First-principles data

Calculations on trigonal MgMn<sub>5</sub>Te<sub>8</sub> (space group P-3m1, trigonal) with HSE yield a mass per unit volume of 5.61 g/cm³. With r²SCAN+D4, we obtain for NCl3 (space group Cmc21) a formation energy per atom of 0.39 eV atom⁻¹. Calculations on celestine (SrSO<sub>4</sub>) (space group Pnma, orthorhombic) with r²SCAN+rVV10 yield a V/N of 12.6 A^3/atom. In the lab, it shows a volume of 12.78 Å³/atom (diffraction). Calculations on α-ZrNI (space group Pmmn, orthorhombic) with rev-vdW-DF2 yield a mass per unit volume of 5.29 g/cm³ and an energy relative to competing phases of -116 meV atom⁻¹. As measured, ZrNI (Pmmn) has a density of 5.31 g/cm³ (FeOCl type, X-ray density, X-ray powder diffraction). Calculations on tetragonal ThU<sub>3</sub>N<sub>4</sub> (space group I4/mmm, tetragonal) with the learned potential PET-OMATPES, at its own relaxed structure and not DFT's yield a V<sub>0</sub> (MLIP-relaxed structure) of 15.26 A^3/atom, a MLIP formation energy (MLIP-relaxed structures) of -1.551 eV atom⁻¹ and a formation energy with respect to competing phases, with relaxations and energies from the same ML interatomic potential of 40 meV atom⁻¹. With r²SCAN, we obtain for monoclinic Nb<sub>2</sub>V<sub>4</sub>O<sub>13</sub> (space group Cm, monoclinic) a mass per unit volume of 4.24 g/cm³, an energy relative to competing phases of 35 meV atom⁻¹, an E<sub>coh</sub> of 6.30 eV atom⁻¹ and a N(E<sub>F</sub>) of 0.13 per eV per atom. Calculations on tetragonal FeCrCl<sub>2</sub>F<sub>4</sub> (space group P4<sub>2</sub>nm, tetragonal) with r²SCAN+U yield a net magnetization of 0.25 μ_B/atom. Calculations on monoclinic K<sub>3</sub>AlH<sub>6</sub> (space group P2<sub>1</sub>/c, monoclinic) with r²SCAN yield a calculated band gap of 3.55 eV. With r²SCAN, we obtain for tetragonal Fe<sub>7</sub>Rh<sub>2</sub>Pd<sub>3</sub> (space group P-4m2, tetragonal) a maximum local magnetic moment of 3.53 μB, a saturation magnetic polarisation J<sub>s</sub> of 1.74 T, a magnitude of the spin polarization at the Fermi level of 63 % and a ferromagnetic stabilization energy relative to the lowest competing magnetic order of 43 meV per magnetic atom. Calculations on monoclinic LiLa(CN<sub>2</sub>)<sub>2</sub> (space group P2<sub>1</sub>/m, monoclinic) with r²SCAN, of the electrons alone yield a n of 1.972 and a birefringence of 0.621. With HSE, we obtain for orthorhombic MnCuP (space group Pnma, orthorhombic) a calculated lowest direct bandgap of 0.78 eV and a mass per unit volume of 5.82 g/cm³. Calculations on cubic TlBa<sub>2</sub>NbO<sub>6</sub> (space group Fm-3m, cubic) with r²SCANh yield a calculated band gap of 3.62 eV. With r²SCAN, we obtain for monoclinic CuCr<sub>2</sub>O<sub>4</sub>(SO<sub>4</sub>)<sub>2</sub> (space group P2<sub>1</sub>/c, monoclinic) a V/N of 12.0 A^3/atom. With r²SCAN+rVV10, we obtain for orthorhombic K<sub>4</sub>Cu<sub>3</sub>Cl<sub>8</sub> (space group Cmmm, orthorhombic) a mass per unit volume of 2.62 g/cm³ and an E<sub>coh</sub> of 3.31 eV atom⁻¹. Calculations on tetragonal ordered Na<sub>2.5</sub>Li<sub>0.5</sub>Bi (space group P-4m2, tetragonal) with r²SCAN+rVV10 yield a calculated lowest direct bandgap of 0.42 eV. With HSEsol, we obtain for trigonal Cs<sub>3</sub>Sb<sub>2</sub>I<sub>6</sub>Cl<sub>3</sub> (space group P-3m1, trigonal) a calculated lowest direct bandgap of 2.03 eV, a calculated E<sub>g</sub>^SOC of 1.89 eV, a mass per unit volume of 4.46 g/cm³ and an energy relative to competing phases of 15 meV atom⁻¹. Calculations on Li2TcCl6 (space group Cmmm) with r²SCAN+rVV10 yield a formation energy per atom of -1.30 eV atom⁻¹. Calculations on tetragonal K<sub>2</sub>MgCrF<sub>6</sub> (space group P4/mbm, tetragonal) with r²SCAN+U yield a V/N of 13.6 A^3/atom. Calculations on Ag3NiSbO5 (space group C2/m) with r²SCAN yield a V/N of 13.5 A^3/atom. With r²SCAN+rVV10, we obtain for orthorhombic K<sub>2</sub>PdBr<sub>3</sub>F (space group Amm2, orthorhombic) a formation energy per atom of -1.58 eV atom⁻¹. With GGA-PBE, we obtain for tetragonal ordered Cs<sub>0.25</sub>Rb<sub>0.5</sub>K<sub>0.25</sub>Au (space group P4/mmm, tetragonal) a formation energy per atom of -0.26 eV atom⁻¹. Calculations on PdTlPb (space group Cmce) with r²SCAN yield a net magnetization of 0.00 μ_B/atom. Calculations on tetragonal Be<sub>3</sub>As<sub>2</sub> (space group I-42d, tetragonal) with AFQMC on cohesion (with the RPA's size correction) yield an auxiliary-field QMC cohesive energy E<sub>coh</sub> of 3.47 eV atom⁻¹ and a ratio of the correlation contribution to the total cohesive energy of 39 %. With r²SCAN, we obtain for hexagonal TiP (space group P6<sub>3</sub>/mmc, hexagonal) (NM calculation) a G-modulus of 98 GPa and a Young's modulus of elasticity of 241 GPa. Calculations on monoclinic double perovskite Sr<sub>2</sub>CrSbO<sub>6</sub> (space group C2/m, monoclinic) with r²SCAN yield a mass per unit volume of 6.04 g/cm³ and an E<sub>coh</sub> of 5.23 eV atom⁻¹. With r²SCAN, we obtain for monoclinic LiNbN<sub>2</sub> (space group Pc, monoclinic) a V/N of 11.3 A^3/atom. With DFT-LDA, we obtain for cubic LiCa<sub>2</sub>Zn (space group Fm-3m, cubic) a calculated band gap of 0.00 eV. With r²SCAN, we obtain for K3FeO4 (space group I-42m) a net magnetization of 0.00 μ_B/atom. Calculations on NaScS2 (space group R-3m) with HSE yield a calculated band gap of 2.74 eV. With HSE, we obtain for YbZnSi (space group P63/mmc) a net magnetization of 0.00 μ_B/atom. Calculations on hexagonal GeTe (space group P6<sub>3</sub>mc, hexagonal) with r²SCAN+D4 yield a formation energy per atom of -0.01 eV atom⁻¹. Experimentally, GeTe (R3m) has a formation enthalpy of -7.8 kcal/mol (298 K). Calculations on hexagonal KHg<sub>2</sub> (space group P6/mmm, hexagonal) with r²SCAN yield a mass per unit volume of 7.85 g/cm³, an energy relative to competing phases of 17 meV atom⁻¹, an E<sub>coh</sub> of 0.88 eV atom⁻¹ and a N(E<sub>F</sub>) of 0.51 per eV per atom. Measurements on KHg2 (α, KHg2 type, orthorhombic, Imma) find a density of 7.95 g/cm³.